Ta4Pd3Te16 (C2/m): theory against experiment

Debye temperature
- calculated, r2SCAN+rVV10: 169 K
- expt.: 148.8 K (calorimetric, T³ term of the low-temperature heat capacity)
- expt.: 159.1 K (monoclinic layered, calorimetric, low-temperature specific heat)
- expt.: 159 K (from the low-temperature heat capacity, on a dozen single crystals)

Band gap
- calculated, r2SCAN+rVV10: 0.00 eV
- calculated, HSE: 0.00 eV
- expt.: 0 eV (metallic, no gap)

Volume
- calculated, r2SCAN+rVV10: 27.24 Å³/atom
- expt.: 26.26 Å³/atom (diffraction)